Simulation summary

RuRh₂Al₄ (space group Cmmm, orthorhombic); HSE06; computed electronic band gap 0.00 eV
ZrSe₃ (space group P2₁/m, monoclinic); GFN1-xTB (tight binding) (remark: doubtful: the gap is so narrow that the bands may be crossed or inverted); computed electronic band gap 0.05 eV; vs lab value: band gap = 1.1 eV (single crystal, 295 K, optical absorption)
ScLaInSn (space group F-43m); LAK; computed electronic band gap 0.00 eV
SrCaAuSb (space group F4̄3m, cubic), in the SrCaAuBi lattice; HSE06; computed electronic band gap 0.68 eV
wurtz-stannite Ag₂ZnSiS₄, under biaxial strain of +2% in the (001) plane, other dimensions fixed; HSE06; computed electronic band gap 2.47 eV; vs lab value: unstrained Ag2ZnSiS4 (Pc): optical gap = 3.28 eV
RbNaTeCl₆ (space group P312, trigonal), -3.6% [11̄00] uniaxial strain; HSE06; computed electronic band gap 3.94 eV
KRbLi₂Cd₂O₄ (space group Cm, monoclinic); r2SCAN; computed electronic band gap 1.73 eV
BaSnF₆ (space group Fm3̄m, cubic), +0.8% (001) biaxial strain; HSE06; computed electronic band gap 8.10 eV
Fe₂NiSi (space group F4̄3m, cubic); HSE06; computed electronic band gap 0.00 eV
K2WO4 (space group I-42m); rMGGAC; computed electronic band gap 5.43 eV
Ta2Nb2AsN3 (space group Pmm2), +0.8% biaxial strain in the (001) plane; PBEsol (remark: doubtful: the gap is so narrow that the bands may be crossed or inverted); computed electronic band gap 0.05 eV
Cd3HgZn3Se7 (space group R3m), on the lattice of Cd3HgZn3S7; HSE06; computed electronic band gap 1.32 eV